Measurements on CaMgSi (Pnma) find a volume of 22.93 Å³/atom (296 K, diffraction). According to r²SCAN, orthorhombic CaMgSi (calcium magnesium silicide) (Pnma, orthorhombic) has an average volume per atom of 23 A^3/atom. According to r²SCAN, tetragonal Ca-Lu-Pd compound CaLuPd₂ (P4/mmm, tetragonal) has an average volume per atom of 21 A^3/atom. According to r2SCAN+rVV10, LiMgCl3 (P-31m) has an average volume per atom of 22 A^3/atom. According to r²SCAN, rhombohedral Na₃Sc₂O₄F (R3̄m, rhombohedral) has an average volume per atom of 12 A^3/atom. At the DFT-LDA level, tetragonal TiCr₄Ge₃ (titanium chromium germanide) (I4/mcm, tetragonal) shows an average volume per atom of 12 A^3/atom. In the lab, Ga2S3 (Cc) shows a volume of 21.34 Å³/atom (294 K, diffraction). At the r2SCAN+rVV10 level, orthorhombic Ga₂S₃ (gallium sulfide) (Cmc2₁, orthorhombic) shows an average volume per atom of 20 A^3/atom. At the r2SCAN+rVV10 level, rhombohedral Cs₃C₈ (cesium carbide) (R3̄m, rhombohedral) shows an average volume per atom of 30 A^3/atom. Experimentally, MoB2 (P6/mmm) has a volume of 8.27 Å³/atom (diffraction). At the r²SCAN level, beta-MoB₂ shows an average volume per atom of 9 A^3/atom. According to r²SCAN, trigonal Cs₃AcAsO₃(AsO₄) (P3m1, trigonal) has an average volume per atom of 22 A^3/atom. At the r²SCAN level, hexagonal Pt₆Sn₂P (platinum tin phosphide) (P6̄2m, hexagonal) shows an average volume per atom of 16 A^3/atom. According to GGA-PBE, orthorhombic Sr₂YO₂(AsO₄) (Cmc2₁, orthorhombic) has an average volume per atom of 16 A^3/atom. Experimentally, KMgF3 (Pm-3m) has a volume of 12.67 Å³/atom (diffraction). According to r²SCAN, perovskite KMgF3 (Pm-3m) has an average volume per atom of 13 A^3/atom. According to r²SCAN, tetragonal BeB₂S₄ (I4̄, tetragonal) has an average volume per atom of 14 A^3/atom. At the r²SCAN level, tetragonal Ti-Pd-Pt compound TiPdPt₂ (P4/nmm, tetragonal) shows an average volume per atom of 15 A^3/atom. According to r²SCAN, B2 IrAl (Pm3̄m, cubic) has an average volume per atom of 13 A^3/atom. According to r²SCAN, rhombohedral Pb₃ZnW₃O₁₂(OH)₂ (R3̄m, rhombohedral) has an average volume per atom of 13 A^3/atom.